Computed values

crystal & space group & system & theory & remark & computed minimum direct band gap [eV] & measured \\
\hline
GeSi4C7 & P-6 & - & DFT-LDA & - & 0.242 & - \\
InGaN2 & P3m1 & - & PBE0 & - & 2.149 & In0.5Ga0.5N (alloy, wurtzite, P63mc): band gap = 1.75 eV (film, 295 K, optical absorption) \\
AlB2N3 & Cmc2_1 & under biaxial strain of +0.8% in the (010) plane & r2SCAN meta-GGA & - & 5.333 & - \\
Li6S2HI & C2 & +3% biaxial strain in the (001) plane & DFT (PBEsol) & - & 3.595 & - \\
HfSi2O6 & C222 & at 4 GPa & SCAN & - & 5.606 & - \\
ReNbS2Te2 & - & ultrathin sheet, ε_biax = +3.6% in plane & HSE06 hybrid DFT & - & 1.625 & - \\
Ag2AlBZrO6 & R3m & - & PBE0@PBE & - & 3.318 & - \\
Ta2O5 & Cmmm & +3% biaxial strain in the (001) plane, other dimensions held & HSE06@PBE & - & 4.516 & unstrained Ta2O5 (Amm2): band gap = 4.0 eV (powder, diffuse reflectance) \\
FeSi-type ruthenium monosilicide & - & (001) in-plane biaxial strain of +1.5%, no out-of-plane cell relaxation & GW (G₀W₀@PBE) & doubtful: the step to a band edge, which was taken from another method's bands, may not hold here & 0.391 & unstrained RuSi (P213): band gap = 0.31 eV (activated resistivity) \\
ZrSi4C5 & P3m1 & - & GFN1-xTB (tight binding) & - & 0.831 & - \\
VReS4 & - & ultrathin sheet & DFT (PBEsol) & - & 1.435 & - \\
HfZr2SnS8 & I-4 & - & DFT-LDA & - & 0.959 & - \\
YInN2 & R-3m & at a pressure of 1.5 GPa & GW (G₀W₀@PBE) & - & 2.676 & - \\
GaAl5P5As & Cm & - & HSE06@PBE & - & 2.555 & - \\
BaCa2S3 & P-3m1 & - & GW (G₀W₀@PBE) & - & 3.997 & - \\
KSr2AsI2 & P-6m2 & in the RbSr2AsI2 lattice & HSE06@PBE & - & 1.577 & - \\
CsRbTiCl6 & F-43m & - & DFT-LDA & - & 2.097 & - \\
YScGaN3 & Imm2 & - & r2SCAN0 & - & 3.837 & - \\
InScO3 & P63/mmc & - & DFT (PBE) & - & 2.615 & - \\
ordered In0.75Ga0.25S & P3m1 & - & HSE06@PBE & - & 1.567 & - \\
cadmium dolomite (MgCdC2O6) & - & strained +1.8% in shear between [1-100] and [0001] & HSE06@PBE & - & 6.089 & - \\
ZrSnSSe3 & P3m1 & - & GW (G₀W₀@PBE) & - & 1.452 & - \\
paraelectric lithium metaniobate & R-3c & under biaxial strain of +1% in the (11-20) plane & DFT-LDA & - & 2.454 & unstrained LiNbO3 (R3c): smallest direct gap = 3.9 eV (single crystal, 298 K, direct transition) \\
Li6O2ClBr & P4/mmm & +1.2% [001] uniaxial strain & HSE06@PBE & - & 6.139 & - \\